DFT results

Ga8AsSb7 (space group P2), neutral As-on-Ga antisite (site 2 of 4), 32-atom cell by HSE06 => theoretical widest gap in the density of states around E$_F$ 0.257 eV, theoretical electronic gap between occupied and empty levels 0.257 eV
orthorhombic NaO(010) slab (space group Immm, no. 71), film thickness 4.8 Å by r²SCAN+rVV10 => specific surface energy 0.60 J m-2
monoclinic Fe$_2$PtNi$_6$ (space group C2/m, no. 12) by PBEsol => theoretical band-gap energy 0.00 eV
orthorhombic TiNbMo$_5$ (space group Fmm2, no. 42) by LDA => near-Fermi-level density of states (DOS, window half-width ≈ 0.4 eV) 0.837 states/eV per atom
ilmenite-type MgGeO$_3$ (space group R$\bar{3}$, no. 148), platinum incorporated on the magnesium sublattice, substituted fraction x = 1/8 by HSE06 => theoretical widest gap in the density of states around E$_F$ 3.017 eV, theoretical electronic gap between occupied and empty levels 3.017 eV, net spin magnetisation per cell 2 μ_B, maximum site-projected spin moment 1.416 μ_B [experiment: undoped MgGeO3 (Pbca): optical gap 5.68 eV (polycrystal, 295 K, diffuse reflectance)]
Ca2ScPd3 (space group P4/mmm) by r2SCAN => ΔH$_f$ -0.77 eV atom⁻¹
triclinic Cd$_5$HgS$_4$Te$_2$ (space group P1, no. 1), neutral native cadmium interstitial, 24 atoms per supercell, pure elements as reference by PET-OMAD-S (machine-learned potential) => ΔE$_f$ 0.99 eV
triclinic FeCo$_4$Ni$_7$(001) slab (space group P$\bar{1}$, no. 2), film thickness 12.0 Å by HSE03 (remark: doubtful: it includes the strain energy of another functional's geometry) => specific surface energy 1.65 J m-2
monoclinic Cs$_4$HClBr$_2$ (space group P2/m, no. 10), neutral hydrogen-site vacancy, simulation box of 32 atoms by r²SCAN+D3(BJ)-ATM => net spin magnetisation per cell 1 μ_B, maximum site-projected spin moment 0.025 μ_B
Pd3Se2 (space group Cmcm), Br substituting for Se (8-fold site), 1 in 12 by optB86b-vdW (remark: doubtful: it includes the strain energy of another functional's geometry) => substitution energy 0.24 eV
tetragonal RuPtNi$_2$(100) slab (space group I$\bar{4}$m2, no. 119), film thickness 7.3 Å by LDA (remark: doubtful: it includes the strain energy of another functional's geometry) => specific surface energy 2.92 J m-2
tetragonal MgPtPd$_2$ (space group P4/mmm, no. 123), nickel incorporated on the palladium sublattice, substituted fraction x = 1/16 by PBEsol => near-Fermi-level density of states (DOS, window half-width ≈ 0.4 eV) 0.847 states/eV per atom, DOS spin polarization near E$_F$ -4.39 %, net spin magnetisation per cell 1.491 μ_B, maximum site-projected spin moment 0.534 μ_B
Bi2O2Se (space group C2/c), (001) surface, 11.5 Å film by PBEsol => specific surface energy 0.53 J m-2
MgCdZnSe3 (space group P63mc), neutral Zn-on-Cd antisite, 36-atom cell, from the pure elements by r²SCAN+SOC (remark: doubtful: it includes the strain energy of another functional's geometry) => ΔE$_f$ -0.22 eV
tetragonal ordered Mg$_{0.25}$Cd$_{0.75}$S (space group P$\bar{4}$m2, no. 115), chlorine incorporated on the sulfur sublattice (next to 2 Cd and 2 Mg), substituted fraction x = 1/16 by PBEsol => substitution energy 0.60 eV
cubic Ba$_6$SnGeO$_2$ (space group Fm$\bar{3}$m, no. 225) by LDA => bulk modulus 46 GPa
FrLuS2 (space group R-3m), (11-20) surface, 9.9 Å film by r2SCAN => specific surface energy 0.55 J m-2
orthorhombic ordered Cd$_{0.5}$Zn$_{0.5}$O(110) slab (space group Cmc2$_1$, no. 36), film thickness 9.1 Å by HSE12 (remark: doubtful: it includes the strain energy of another functional's geometry) => specific surface energy 0.80 J m-2
Fe6SiSnGe (space group P-6) by TASK => net spin moment 1.53 μB/atom
orthorhombic CdHg$_3$ZnSe$_5$(010) slab (space group Imm2, no. 44), film thickness 8.5 Å by HSE06 => ionization potential (IP) 5.93 eV
rhombohedral LiH$_3$N$_3$C$_3$O$_3$Cl (space group R3m, no. 160), neutral oxygen-site vacancy, 28 atoms per supercell, pure elements as reference by r2SCAN => ΔE$_f$ 4.34 eV
Cs2PdI2Cl4 (space group No. 139), (100) slab, 16.1 Å film by TM (remark: doubtful: it includes the strain energy of another functional's geometry) => specific surface energy 0.19 J m-2
tetragonal HfCuAl$_2$ (space group P4/mmm, no. 123) by LDA => near-Fermi-level density of states (DOS, window half-width ≈ 0.4 eV) 0.377 states/eV per atom
AgCuO2 (space group P21/c), (001) surface, 7.2 Å film by PBEsol => mean distance to the closest neighbouring atom 1.902 Å, separation of the film's two opposite outermost atomic planes 6.073 Å, minimum atomic pair distance r$_{min}$ 1.807 Å